DFT results

| Formula | Space group | System | Functional | Remark | Result | experimental value |
|---|---|---|---|---|---|---|
| ordered Mg0.25Cd0.75S0.75Se0.25 | Fmmm, No. 69 | - | r2SCAN | - | electron effective mass 0.22 m₀ | - |
| Sn2FeBa3O9 | P-3m1, No. 164 | - | sX-LDA | - | maximum site-projected spin moment 4.477 μ_B | - |
| NbCaBa2S6 | C2/m, No. 12 | - | PBEsol | - | E_form -1.54 eV per atom | - |
| InFeIr2 | Fm-3m | - | PET-OMat-S (machine-learned potential) | - | Hill-averaged shear modulus GH 51.39 GPa; E_VRH 142.2 GPa; elastic constant C11 232.8 GPa; elastic constant C12 188.4 GPa; elastic constant C44 89.10 GPa; ν (Hill average) 0.383 | - |
| Zn3MgS4 | Cmmm | - | HSE06 | - | photon energy at which the absorption coefficient reaches 10 μm⁻¹ 3.773 eV; power reflection coefficient at 589 nm 21.80 %; index of refraction at 589 nm 2.752; extinction coefficient k at 589 nm 0.020; index of refraction at 193 nm 2.720; extinction coefficient k at 193 nm 2.436 | - |
| Zn2Rh3Ba | P6/mmm, No. 191 | (0001)-plane biaxial strain: -1.2% | vdW-DF-C09 | - | total energy per atom referenced to zero strain 3.303 meV atom⁻¹; mean biaxial stress (tension positive) -2.737 GPa | - |
| NaCsGeF6 | P312, No. 149 | - | r2SCAN | - | average volume per atom 18.8 Å³ per atom | - |
| Cs2Ag2ZrSe4 | P1 | - | HSE06 | - | calculated band gap Eg 2.10 eV | - |
| Ti3NiTe6 | R-3 | - | r2SCAN+rVV10 | - | average volume per atom 23.7 Å³ per atom | - |
| Co5Al | Amm2 | no spin | PBEsol | - | calculated band gap Eg 0.00 eV | - |
| Ga3Al3N3P2As | P1, No. 1 | - | PET-OMat-S (machine-learned potential) | - | average volume per atom 15.7 Å³ per atom | - |
| IrLaMgGe2 | C2, No. 5 | - | r2SCAN | - | calculated density 8.300 g/cm3; nearest-neighbor distance averaged over all atoms 2.662 Å; lattice parameter a 6.005 Å; b-axis lattice constant 18.12 Å; unit cell dimension c 6.247 Å; lattice parameter β (conventional cell) 117.9 degrees | - |
| WNbGe2Si2 | C2/m, No. 12 | under 10 GPa | v2-sregTM | - | calculated band gap Eg 0.00 eV | - |
| Sc2Te3 | Fddd | +0.5% biaxial strain in the (100) plane | PBEsol | - | total energy per atom referenced to zero strain 0.344 meV atom⁻¹; mean biaxial stress (tension positive) 0.417 GPa | - |
| half-Heusler IrNbGe | - | - | PET-OMat-S (machine-learned potential) | - | average volume per atom 18.3 Å³ per atom | IrNbGe (Pnma): volume = 15.52 Å³/atom (diffraction) |
| MnTe2 | R-3m, No. 166 | - | rev-vdW-DF2 | - | average volume per atom 25.3 Å³ per atom | MnTe2 (Pa-3): volume = 27.89 Å³/atom (diffraction) |
| Pb4Au3CuLa2 | P-4m2, No. 115 | at the lattice parameters of La2CuAu3Sn4 | r2SCAN | doubtful | D(E) averaged from about 0.2 eV below to about 0.2 eV above EF 0.327 states/eV per atom | - |
| Co2Fe2Mn3 | Fmmm, No. 69 | under 3 GPa | PBEsol | - | average volume per atom 10.5 Å³ per atom | - |
| MnBeZn2S4 | I-42m | - | PBEsol | - | maximum site-projected spin moment 4.074 μ_B; median optical transition energy 6.037 eV | - |
| ordered InMo0.5W0.5N3 | R3, No. 146 | - | HSE06 | - | electron effective mass 0.86 m₀ | - |
| VTaP2O10 | P4mm, No. 99 | under 4 GPa | DD-RSH-CAM | - | calculated Eg^dir 4.617 eV; median optical transition energy 10.43 eV | - |
| ordered In0.5Al0.5P0.5As0.5 | P3m1, No. 156 | [1-100] axis strained uniaxially by +1.5% | MGGAC | - | electron effective mass 0.41 m₀ | - |
| Y4S3O4 | Amm2 | - | HSE06 | - | calculated band gap Eg 3.23 eV | - |
| ordered Ta0.5Nb0.5Si | R-3m, No. 166 | - | PET-MAD-S 1.6 (machine-learned potential) | - | average volume per atom 16.7 Å³ per atom | - |
| Ca2MnI6 | R-3 | - | BEEF-vdW | - | maximum site-projected spin moment 4.430 μ_B | - |
| RuMo2Si2 | C2/m | - | r2SCAN | - | average of the 4 shortest interatomic distances from the Ru site 2.332 Å | - |
| TaZnAgO4 | I-4, No. 82 | - | RPA@r2SCAN | - | E_form -1.89 eV per atom | - |
| InPt4La | Cmmm, No. 65 | - | r2SCAN | - | average volume per atom 19.6 Å³ per atom | - |
| Hf2CN | C2/m, No. 12 | under 3 GPa | LAK | - | D(E) averaged from about 0.2 eV below to about 0.2 eV above EF 0.204 states/eV per atom | - |
| GaCo6Mn5 | Cmmm, No. 65 | - | r2SCAN | - | minimum optical phonon frequency ω_min at the Γ point (imaginary modes negative) 141.0 1/cm | - |
| CsIF6 | R-3m, No. 166 | - | MS2 | - | calculated Eg^dir 4.088 eV | - |
| Li8Ni | I4/mmm, No. 139 | - | PET-OMat-S (machine-learned potential) | - | minimum optical phonon frequency ω_min at the Γ point (imaginary modes negative) 111.4 1/cm | - |